First-principles data

At the PBEsol level, TiMo3N4 [P-6m2] shows a lattice constant a of 2.827 Å, a unit-cell edge length c of 11.22 Å, a theoretical density of 8.371 g/cm3 and a mean NN distance of 2.130 Å.
According to r2SCAN, CsKRb2Mg4P4 [I4mm] (+2% biaxial strain in the (100) plane, other dimensions held) has a low-frequency dielectric constant of 10.7.
At the PBEsol level, Au8SF6 [R-3, #148] shows a bulk modulus of 89 GPa.
According to WC, LaPtSn [P-6m2, #187] has a DOS near EF (about ±0.4 eV) of 0.599 states/eV per atom.
At the PBEsol level, AlPN2 [P-4m2, #115] shows a min. optical phonon freq. at Γ (imag. as negative) of -389.8 cm^-1.
According to rSCAN, ScAl2N3 [I-4m2] has a theoretical lowest direct band-gap energy E_dir of 2.900 eV.
According to r2SCAN+D3(BJ), I8Br3Cl [P1, #1] has an electron band mass of 0.80 m_e.
According to r2SCAN, CaZn2SO6 [R-3, #148] has a low-frequency dielectric constant of 11.7.
At the GW (G0W0@r2SCAN) level, cubic barium fluoride (under biaxial strain of +1.6% in the (110) plane, other dimensions fixed) shows a theoretical lowest direct band-gap energy E_dir of 9.806 eV. In the lab, unstrained BaF2 (Fm-3m) shows a smallest direct gap of 11.0 eV (far-UV reflectance).
At the PBEsol level, ordered Ga1.5Al0.5NP [Cm, #8] shows a min. optical phonon freq. at Γ (imag. as negative) of 77.64 cm^-1.
At the r2SCAN level, MgCd2Be2Te5 [I-4m2, #119] (sheared by +3.38% between the [001] and [110] axes) shows a strain energy of 2.430 meV/atom and a σ_shear of 0.781 GPa.
According to G0W0+BSE, scandium tantalate (ScTaO4) [P21/c, #14] has a binding energy of the lowest zero-momentum exciton of 0.474 eV and a refractive index at λ = 589 nm from the Bethe–Salpeter equation of 2.207.